DFT results

GAM gives Na2AgBiS4 (I-4) a calculated band gap of 0.69 eV.
PBEsol predicts that PbOsF6 (R-3m) has a net magnetic moment of 0.25 μB/atom.
SCAN predicts that TiRuSi (P-62m) (remark: doubtful: it includes the strain energy of another functional's geometry) has a formation energy of -0.92 eV/atom.
r2SCAN gives Au2Ga (P63/mmc) a volume of 17.1 Å³/atom. In experiments on Au2Ga (Cmc21), the volume is 16.81 Å³/atom (diffraction).
EAM (force field) gives Co3Pt5 (Pmm2) a lowest optical phonon at the zone centre (negative if imaginary) of 40.37 cm⁻¹.
LDA gives FeCoPtPd (Pmmm) (fixed FeCoPtNi cell) a net magnetic moment of 1.26 μB/atom.
r2SCAN predicts that Tl4SnSe8 (R3m) (-0.75% uniaxial strain along [0001]) has a volume of 29.3 Å³/atom.
GAM predicts that PdNi5Te6Se2 (R3m) ((0001) in-plane biaxial strain of -1%) has a calculated band gap of 0.00 eV.
HSE06 predicts that PtSeO4 (Cmcm) (2.5 GPa) has a calculated smallest direct gap of 1.736 eV and a hole mass (harmonic mean over directions) of 3.150 m_e.
WC gives CaMnAu2 (Fm-3m) a formation energy of -0.26 eV/atom.
HLE17 predicts that GeMg4O5 (I4/mmm) (20 GPa) (remark: doubtful: the gap is so narrow that the bands may be crossed or inverted) has a calculated band gap of 0.13 eV.
TM gives SiN (Pnnm) (at 8 GPa) a volume of 11.6 Å³/atom.